[PBE] Cs2SnPbCl3Br3 (Pm), at 3 GPa: calculated band-gap energy = 1.1 eV
[HSE06@PBE] HfWO5 (Pmn21), -1.5% uniaxial strain along [100], other dimensions held: calculated band-gap energy = 2.5 eV
[r2SCAN+D3(BJ)] Al3B5C (Amm2): calculated band-gap energy = 0.0 eV
[WC] Cs2BaHfS4 (P-3m1): calculated band-gap energy = 0.0 eV
[AM05] Ba2ZrTaO6 (P4/mmm): calculated band-gap energy = 0.0 eV
[r²SCAN] GeC (R-3m): calculated band-gap energy = 0.6 eV
[SCAN] W3Re (Immm), -0.8% strain applied along the [010] axis: calculated band-gap energy = 0.0 eV; vs observed: unstrained W3Re (A15, Pm-3n): band gap 0 eV (a metal, no gap)
[LDA] ordered InSb0.75P0.25 (P-43m), +1.5% strain applied along the [110] axis: calculated band-gap energy = 0.0 eV
[HSE06] ScBiSe2Te, nanosheet: calculated band-gap energy = 2.0 eV
[r²SCAN] MgSnPbBr6 (P312), at 8 GPa: calculated band-gap energy = 1.9 eV
[PBE0] Al2NP (P3m1): calculated band-gap energy = 0.8 eV
[GW (G0W0@PBE)] W2S3Se (P-3m1): calculated band-gap energy = 1.1 eV
[r²SCAN] MnAu (Pm-3m), +0.5% strain applied along the [001] axis: calculated band-gap energy = 0.0 eV; vs observed: unstrained MnAu (phase not stated): band gap 0 eV (metallic, no gap)
[rSCAN] GeSnO3 (Amm2), at 7.5 GPa: calculated band-gap energy = 2.2 eV
[HSE06] PbZnSSe (P3m1), at 2 GPa: calculated band-gap energy = 1.3 eV
[PBE] Li4Cl3Br (Cmmm), -3% uniaxial strain along [100]: calculated band-gap energy = 5.6 eV
[GW (G0W0@PBE)] LaYO3 (P3m1), at 7.5 GPa: calculated band-gap energy = 5.9 eV
[PBE] Tl2TeCl6 (Fm-3m), -2% uniaxial strain along [001]: calculated band-gap energy = 2.1 eV
[LDA] YInN2 (P4/nmm), -0.75% equibiaxial strain in (001): calculated band-gap energy = 0.6 eV
[PBE] tetragonal K2SnBr6 (P4/mnc), +2% strain along the [100] axis, no transverse cell relaxation: calculated band-gap energy = 1.6 eV
[PBE+D3(BJ)] cubic perovskite LaAlO3: calculated band-gap energy = 3.5 eV; vs observed: LaAlO3 (R-3c): band gap 5.6 eV (single crystal, optical measurement)
[GW (G0W0@PBE)] CuAu-ordered GaP0.5As0.5: calculated band-gap energy = 1.7 eV; vs observed: GaP0.5As0.5 (alloy, F-43m): band gap 2.0 eV (300 K)
[rev-vdW-DF2] PbSiSb2 (R3m), at 4 GPa: calculated band-gap energy = 0.0 eV
[r²SCAN] CdMg3O4 (Cm), +5.4% shear strain between [010] and [001]: calculated band-gap energy = 2.2 eV